tetragonal GeS2 in No. 137 by MVS => calculated largest gap near EF 2.134 eV, calculated ε(lowest unoccupied) − ε(highest occupied) 2.134 eV [measured: GeS2 (amorphous): optical gap 3.07 eV]
trigonal O6RaSb2 in No. 162 by r²SCAN+rVV10 => calculated largest gap near EF 3.590 eV, calculated ε(lowest unoccupied) − ε(highest occupied) 3.590 eV
chalcopyrite ZnSnAs2 in I-42d by HSE06 hybrid DFT => calculated largest gap near EF 0.691 eV, calculated ε(lowest unoccupied) − ε(highest occupied) 0.691 eV [measured: band gap 0.7 eV (polycrystal, thermal gap from Arrhenius slope of high-temperature conductivity)]
monoclinic Pb4S3Se2Sn in No. 8 by HSE06 hybrid DFT => calculated largest gap near EF 0.757 eV, calculated ε(lowest unoccupied) − ε(highest occupied) 0.757 eV
tetragonal AgAlCd2Te4 in No. 121, bismuth-for-tellurium substitution (BiTe), 1 out of 16 by r²SCAN+D3(BJ) => calculated largest gap near EF 0.708 eV, calculated ε(lowest unoccupied) − ε(highest occupied) 0.000 eV
AgCuHgSiS4 in I-4, Se substituting for S, 1 in 16 by RS-DDH => calculated largest gap near EF 1.262 eV, calculated ε(lowest unoccupied) − ε(highest occupied) 1.262 eV
cubic C2N4Si in No. 224, beryllium-for-carbon substitution (BeC), 1 out of 16 by r2SCAN meta-GGA => calculated largest gap near EF 3.918 eV, calculated ε(lowest unoccupied) − ε(highest occupied) 0.679 eV
Sc5AgS8 in I-4m2 by HSE06 hybrid DFT => calculated largest gap near EF 2.428 eV, calculated ε(lowest unoccupied) − ε(highest occupied) 2.428 eV
wolframite-type O4ScTa, platinum-for-scandium substitution (PtSc), 1 out of 4 by DFT-LDA (remark: doubtful: the moment doesn't fit the electron count, so bands are partly filled on this k-mesh) => calculated largest gap near EF 1.206 eV, calculated ε(lowest unoccupied) − ε(highest occupied) 0.000 eV
monoclinic KS3Tl in No. 9, tellurium-for-sulfur substitution (TeS) (next to 2 S), 1 out of 18 by HSE06 hybrid DFT => calculated largest gap near EF 1.536 eV, calculated ε(lowest unoccupied) − ε(highest occupied) 1.536 eV
epsilon-InSe in P-6m2 by HSE06 hybrid DFT => calculated largest gap near EF 1.159 eV, calculated ε(lowest unoccupied) − ε(highest occupied) 1.159 eV [measured: band gap 1.31 eV (4 K, near-band-edge photoluminescence peak)]
CdS in Cm, In substituting for Cd (site 6 of 6), 1 in 18 by HSE06 hybrid DFT (remark: doubtful: the k-mesh, or the interpolation on it, may be too coarse) => calculated largest gap near EF 1.589 eV [measured: undoped CdS (hexagonal, P63mc): band gap 2.42 eV]
orthorhombic CdMg2Te4Zn in No. 38, aluminum-for-cadmium substitution (AlCd), 1 out of 4 by r²SCAN+D4 => calculated largest gap near EF 1.888 eV, calculated ε(lowest unoccupied) − ε(highest occupied) 0.000 eV
Ba2In2O5 in Ima2, Si substituting for In (6-fold site), 1 in 8 by HSE06 hybrid DFT => calculated largest gap near EF 1.808 eV, calculated ε(lowest unoccupied) − ε(highest occupied) 0.000 eV [measured: Ba2In2O5 (Ima2): optical gap 2.94 eV (at an unstated temperature, by diffuse reflectance spectroscopy, on a polycrystal)]
triclinic Cl3N3Ti in No. 2, oxygen-for-chlorine substitution (OCl) (site 3 of 3), 16.7% O substitution by MN15 (remark: doubtful) => calculated largest gap near EF 2.932 eV
HCuTlSO5 in P21/m by r²SCAN0 (remark: doubtful) => calculated largest gap near EF 5.181 eV